Zn4SnGeSi2N8 [P1]; HSE06@PBE; calculated band gap: 3.25 eV
Hf3ZrNbC3N2 [Imm2]; PET-MAD-S 1.6 (machine-learned potential); formation energy: -1.40 eV per atom
B1 HNa, neutral interstitial Li atom (Li(i)), hydrogen-rich, 32 atoms/cell; DFT (PBEsol) (remark: doubtful); formation energy: 1.97 eV
AgN4Sc2Ti [P-6m2, No. 187], C on the N site (C(N)) (5-fold site), C doping level: 6.25%; DFT (PBEsol); lattice constant a: 3.580 Å; lattice constant c: 9.220 Å; mean distance from the doped site to its 5 nearest neighbours: 2.140 Å; change in volume per atom: 0.308 %
CuSbSr [P63/mmc, No. 194], Ge on the Sb site (Ge(Sb)), 1 out of 8; r2SCAN meta-GGA; lattice constant a: 4.468 Å; lattice constant c: 8.972 Å; mean distance from the doped site to its 3 nearest neighbours: 2.438 Å; change in volume per atom: -1.151 %
Cu3Au-type Cu3Pt; DFT (PBE) (remark: doubtful); mean Fermi velocity: 5.874 10⁵ m/s
CuPt-ordered AlAs2Ga(11-20) surface [R3m, No. 160], 8.0-Å-thick slab; DFT (PBE) (remark: doubtful: it includes the strain energy of another functional's geometry); surface energy: 0.62 J/m²
B20 NiSi; PW91; volume: 11.6 Å³ per atom; vs experiment: NiSi (Pnma): volume 12.15 Å³/atom (diffraction)
CrPtTe2(11-20) surface [P-3m1, No. 164], 4.2-Å-thick slab; WC (remark: doubtful); spin polarisation near the Fermi level: 14.24 %
GeNiPtSi [Pmn21, No. 31]; SevenNet-l3i5 (machine-learned potential); lowest optical phonon at the zone centre (negative if imaginary): 61.14 cm⁻¹
Cs2CuNbSe4(100) surface [Fddd, No. 70], 5.7-Å-thick slab; DFT (PBEsol); electron affinity: 3.66 eV
Pt2SSe3 [Pm], neutral S vacancy, 24-atom cell, from the pure elements; vdW-DF-C09 (remark: doubtful: it includes the strain energy of another functional's geometry); formation energy: 2.38 eV
hcp Ir(10-10) surface [P63/mmc, No. 194], 9.5-Å-thick slab; PET-OMat-S (machine-learned potential); surface energy: 2.18 J/m²
CdMgTe2(11-20) surface [P3m1, No. 156], 11.4-Å-thick slab; DFT (PBE); surface energy: 0.23 J/m²
K2NaInP2 [C2/c], Pb substituting for In, 1 in 4; SevenNet-0 (machine-learned potential); substitution energy: 0.67 eV
GeMgN2(11-20) surface [P3m1, No. 156], 9.6-Å-thick slab; SevenNet-0 (machine-learned potential); surface energy: 1.02 J/m²
SeTeZn2 [P3m1, No. 156]; DFT (PBE); calculated widest gap near the Fermi level: 0.429 eV; calculated gap between filled and empty levels: 0.429 eV; vs experiment: ZnSe0.5Te0.5 (alloy, F-43m): band gap 2.12 eV
BiRh2SbZr2 [R3m, No. 160]; PET-MAD-S 1.6 (machine-learned potential) (remark: without LO-TO splitting); highest zone-center phonon: 216 cm⁻¹
Ag2Se(100) surface [Cmcm, No. 63], 6.8-Å-thick slab; DFT-LDA; mean distance to the nearest neighbour: 2.523 Å; distance between the film's outermost nuclei: 5.121 Å; shortest distance between two atoms: 2.485 Å
face-centered cubic Ag; DFT-LDA; density of states within about 0.2 eV of the Fermi level: 0.276 states/eV per atom; mean Fermi velocity: 13.85 10⁵ m/s
Ag2AlInO16W4 [P2, No. 3]; DFT (PBEsol); electron effective mass: 2.91 electron masses
zinc-blende GaP [F-43m]; DFT-LDA (remark: doubtful: it includes the strain energy of another functional's geometry); formation energy: -0.43 eV per atom; vs experiment: formation enthalpy -102 kJ/mol (cubic)
Ca2MgPb2Sr(100) surface [Pmn21, No. 31], 10.2-Å-thick slab; DFT (PBE); mean distance to the nearest neighbour: 3.081 Å; distance between the film's outermost nuclei: 8.107 Å; shortest distance between two atoms: 2.813 Å
tetragonal Bi2Pd, ultrathin sheet, layer count 2; PBE+D3(BJ); mean distance to the nearest neighbour: 2.965 Å; height between the outermost atoms: 10.14 Å; mean spacing of the layers: 6.501 Å
Au2CsSc3Te6 [C2/m, No. 12]; optB88-vdW; calculated band gap: 0.00 eV
Fe3PtNi2 [Cmmm]; SevenNet-0 (machine-learned potential); bulk modulus: 159 GPa
Pb2Rh(101) surface [I4/mcm, No. 140], 8.8-Å-thick slab; RPBE (remark: doubtful: it includes the strain energy of another functional's geometry); surface energy: 0.38 J/m²
rock-salt YS [Fm-3m], neutral S vacancy, 32-atom cell, Y-rich; DFT (PBE) (remark: doubtful); formation energy: -0.16 eV
Ag3CuSn2(010) surface [Immm, No. 71], 8.4-Å-thick slab; DFT (PBE) (remark: doubtful: it includes the strain energy of another functional's geometry); surface energy: 0.76 J/m²
HfO4Zr [I-4m2, No. 119], neutral Hf vacancy (V(Hf)), 30-atom host supercell, chemical potentials taken from the elemental phases; MACE-MPA-0 (machine-learned potential); formation energy: 16.32 eV
GaInS2 [R3m, No. 160], ultrathin sheet, layer number N = 1; PBE0@PBE (remark: doubtful); ionization energy: 7.42 eV
CoPtSi2 [Pmc21], Fe substituting for Co, 1 in 8; r2SCAN meta-GGA (remark: doubtful: it includes the strain energy of another functional's geometry); substitution energy: 0.61 eV